First-principles data

Mn₂Ta₂O₉ (manganese tantalum oxide) (P1)
functional: DFT (r2SCAN)
V/N: 11.0 A^3/atom

rock-salt potassium iodide
functional: DFT (r2SCAN)
V/N: 44.6 A^3/atom
measured: volume 44.09 Å³/atom (diffraction)

NaLuSi2O4(OH)4 (P21)
functional: r2SCAN+rVV10
V/N: 9.1 A^3/atom

PbF4 (I4/mmm)
functional: r2SCAN+rVV10
V/N: 14.2 A^3/atom
measured: volume 14.48 Å³/atom (diffraction)

Rb₂W₃Mo₃S₆ (rubidium tungsten molybdenum sulfide) (P-6)
functional: r2SCAN+rVV10
V/N: 21.9 A^3/atom

potassium phosphide (P-3c1)
functional: DFT (r2SCAN)
V/N: 35.0 A^3/atom

LiMnO2 (P-1)
functional: r2SCAN+U+rVV10
V/N: 10.3 A^3/atom
measured: LiMnO2 (Pmmn): volume 9.24 Å³/atom (diffraction)

CaFe2O4-type La₂BaO₄
functional: r2SCAN+rVV10
V/N: 17.6 A^3/atom

tetragonal Tl-2201
functional: DFT (r2SCAN)
V/N: 16.0 A^3/atom
measured: Tl2Ba2CuO6 (Cmce): volume 15.87 Å³/atom (diffraction)

ordered Cs₀.₅Rb₀.₅F (Fd-3m)
functional: DFT (r2SCAN)
V/N: 24.7 A^3/atom

LaCoIr₃B₄ (lanthanum cobalt iridium boride) (P2)
functional: DFT (r2SCAN)
V/N: 12.5 A^3/atom

YFeS₂ (yttrium iron sulfide) (I4₁22)
functional: DFT (r2SCAN)
V/N: 20.7 A^3/atom

CdNH₃I₂ (R3m)
functional: optB86b-vdW
V/N: 24.9 A^3/atom

MnNbF₆ (manganese niobium fluoride) (P-1)
functional: r2SCAN+U+rVV10
V/N: 13.7 A^3/atom
measured: MnNbF6 (R-3): volume 15.07 Å³/atom (4 K, diffraction)

Cs4Pd3Pt2 (P63/mmc)
functional: DFT (r2SCAN)
V/N: 33.4 A^3/atom

CsMnO₂ (cesium manganese oxide) (I-42d)
functional: DFT (r2SCAN)
V/N: 18.7 A^3/atom

BYF (C2/m)
functional: DFT (r2SCAN)
V/N: 14.0 A^3/atom

AlCuSiSe₄ (I-4)
functional: hybrid DFT (HSE06)
V/N: 23.6 A^3/atom

Rb2FeO3 (C2/c)
functional: DFT (r2SCAN)
V/N: 16.8 A^3/atom

Rb₂NaOsO₆ (rubidium sodium osmium oxide) (Cc)
functional: DFT (r2SCAN)
V/N: 15.4 A^3/atom

Sc-Zn-Al compound ScZnAl (P-62m)
functional: DFT (r2SCAN)
V/N: 17.8 A^3/atom

MnCrO₃ (manganese chromium oxide) (Im-3)
functional: DFT (r2SCAN)
V/N: 9.7 A^3/atom

Lu-Ni-Ga compound LuNiGa (Pnma)
functional: DFT (r2SCAN)
V/N: 16.8 A^3/atom

Ti₂O₃Cl₂ (I2₁3)
functional: DFT (r2SCAN)
V/N: 30.6 A^3/atom